DFT results

formula & symmetry & case & theory & remark & calculated bandgap [eV] & experiment \\
\hline
Ba$_5$Bi$_2$O$_2$ & Pnma & - & r²SCANh & - & 1.65 & - \\
YCrB4-type YbAlB$_4$ & - & - & DFT (r2SCAN) & - & 0.00 & band gap = 0 eV (α, a metal, no gap) \\
Ca$_2$NbO$_4$ & Pbam & - & hybrid DFT (HSE06) & - & 1.90 & - \\
BaGdCl5 & C2/c & - & hybrid DFT (HSE06) & - & 5.23 & - \\
Ba$_6$SnNb$_4$O$_{18}$ & R-3m & - & hybrid DFT (HSE06) & - & 4.76 & - \\
γ-tin nitride & - & - & DFT (r2SCAN) & - & 0.92 & band gap = 1.6 eV (powder, soft X-ray absorption and emission spectroscopy) \\
ZrSn4O10 & P-1 & - & DD-r²SCANH with spin-orbit coupling & - & 4.79 & - \\
α-NaFeO2-type SrHfN$_2$ & - & - & hybrid DFT (HSE06) & - & 1.19 & - \\
YAl$_7$Te$_{16}$O$_{44}$ & P1 & - & r²SCANh & - & 4.10 & - \\
Zn2GaO2N & Cmc21 & - & hybrid DFT (HSE06) & - & 2.38 & - \\
La5Pb4 & Pnma & - & DFT (r2SCAN) & - & 0.00 & - \\
Mg$_4$ZnSe$_5$ & Cmc2$_1$ & - & DD-r²SCANH with spin-orbit coupling & - & 4.13 & - \\
Be$_8$Si$_8$Sb$_{15}$Te & C2 & - & HSEsol & - & 0.00 & - \\
magnesium molybdate (MgMoO$_4$) & P-1 & no spin & DFT (r2SCAN) & - & 2.93 & MgMoO4 (C2/m): band gap = 4.97 eV (single crystal, optical absorption edge) \\
TbHg$_2$ & P6/mmm & - & r²SCAN+D4 & 4f levels left out & 0.00 & - \\
Sr$_3$Al$_3$N$_5$ & P-1 & - & G0W0 with spin-orbit coupling & - & 3.74 & - \\